Task: estimate the the study of a defect (r²SCAN, against HSE06's band edges, with one trapped carrier's self-interaction removed) result for a H interstitial defect (H<sub>i</sub>) in LiZr<sub>2</sub>Sn<sub>3</sub>TaO<sub>13</sub> [P2<sub>1</sub>, #4].
Answer: E<sub>form</sub> (mid-gap Fermi level, growth conditions favoring the defect) -0.20 eV

Task: estimate the r2SCAN result for CsNb30C15O6 [P-31m] (face: (2 -1 5)).
Answer: average surface energy γ<sub>avg</sub> of the Wulff particle 0.68 J/m^2, Wulff area fraction of the main facet family 78 %, flatness of the Wulff construction 7.26, crystal elongation from the Wulff construction 1, Wulff crystal sphericity 0.50 and 5 nm particle formation energy -0.845 eV atom⁻¹

Task: estimate the r2SCAN result for the Li<sub>2</sub>AuSc<sub>2</sub>O<sub>4</sub>Cl(0001) surface [R-3m, #166].
Answer: ionization potential (IP) 7.29 eV

Task: estimate the HSE06 result for DyPaO<sub>4</sub> [P4<sub>2</sub>/mmc, #131] (remark: 4f levels left out).
Answer: calculated E<sub>g</sub> (direct) 4.66 eV

Task: estimate the r2SCAN result for Ga3AlO6 [P-1].
Answer: self-trapped hole level depth 1.90 eV and self-trapping energy of the hole polaron 0.68 eV

Q: What does r2SCAN give for RbKSi<sub>4</sub>O<sub>9</sub> [R3, #146]?
A: The average volume per atom is 17.4 Å³/atom.

Q: What does derived from a search for surface states (r²SCAN+rVV10) give for ordered BeTe<sub>0.5</sub>Se<sub>0.5</sub> [Pna2<sub>1</sub>, #33] (remark: may differ on a face or cut of like energy)?
A: The bulk bandgap retention at the surface with a semilocal functional is 93 %.

Q: What does r2SCAN give for the cubic antiperovskite Ca<sub>3</sub>BiN(100) surface (remark: may be polar)?
A: The surface energy σ is 0.99 J/m^2.

Task: estimate the r2SCAN result for AuTaN<sub>2</sub> [P-1, #2] (elements: metals).
Answer: lowest energy change on exchanging the positions of two dissimilar atoms 5.64 eV

Q: What does r²SCAN+rVV10 give for Sr<sub>3</sub>Au<sub>2</sub> [R-3, #148]?
A: The crystal elongation from the Wulff construction is 1.08, the flatness of the Wulff construction is 1, the Wulff area fraction of the main facet family is 33 %, the average surface energy γ<sub>avg</sub> of the Wulff particle is 0.62 J/m^2, the 5 nm particle formation energy is -0.501 eV atom⁻¹ and the Wulff crystal sphericity is 0.96.

Task: estimate the r2SCAN result for BeGa<sub>2</sub>O<sub>4</sub> [R-3, #148].
Answer: self-trapping energy of the hole polaron 0.77 eV and self-trapped hole level depth 1.94 eV

Q: What does r2SCAN give for Th2ZrO6 [P-3m1]?
A: The average volume per atom is 13.4 Å³/atom.

Q: What does r²SCAN+rVV10 give for Li2MgSnSe4 [Pmn21]?
A: The ΔH<sub>f</sub> is -1.09 eV atom⁻¹.

Q: What does r2SCAN give for ScAl7O12 [Pc]?
A: The shear modulus μ is 142 GPa and the modulus of elasticity is 356 GPa.

Q: What does HSE06 give for Rb<sub>2</sub>SnTe<sub>4</sub> [P-1, #2]?
A: The calculated energy band gap is 1.50 eV.

Task: estimate the r2SCAN result for burnt lime [P6<sub>3</sub>/mmc, #194].
Answer: self-trapping energy of the hole polaron 0.37 eV and self-trapped hole level depth 1.20 eV

Q: What does HSE06 give for Hg<sub>2</sub>ZnSe<sub>3</sub> [Cc, #9]?
A: The calculated E<sub>g</sub> (direct) is 0.57 eV and the calculated band gap with SOC is 0.46 eV.

Task: estimate the r2SCAN result for the BiMg<sub>8</sub>RhSn<sub>14</sub>O<sub>40</sub>(010) surface [Pm, #6].
Answer: surface energy σ 0.97 J/m^2

Q: What does r2SCAN give for the Nb<sub>4</sub>BS<sub>4</sub>(310) surface [I4/mcm, #140]?
A: The surface energy σ is 0.01 J/m^2.

Task: estimate the r2SCAN result for trisodium niobate [P2/c, #13].
Answer: incompressibility 78 GPa

As measured, FePO4 (Pnma) has an ordered moment of 4.15 μB (for Fe, at 2 K, by neutron diffraction, on a powder).
Task: estimate the HSE06 result for α-ferric orthophosphate.
Answer: max. atomic moment 3.88 μ_B, net magnetization 0.00 T and energy change from FM to the most stable non-FM ordering -15 meV per magnetic atom

Q: What does r²SCAN+rVV10 give for the SrPr<sub>2</sub>Al<sub>2</sub>O<sub>7</sub>(001) surface [I4/mmm, #139] (against: Si) (remark: 4f levels left out)?
A: The ionization potential (semilocal DFT) is 4.43 eV and the semi-local DFT electron affinity (EA) is 0.87 eV.

Task: estimate the r2SCAN result for KMg<sub>2</sub>(BF<sub>4</sub>)F<sub>4</sub> [C2/m, #12].
Answer: ρ<sub>calc</sub> 2.28 g cm⁻³ and atomization energy per atom 4.92 eV atom⁻¹

Q: What does r²SCAN+rVV10 give for the CsY<sub>2</sub>Te<sub>3</sub>(01-11) surface [P-3m1, #164]?
A: The work function Φ is 2.46 eV.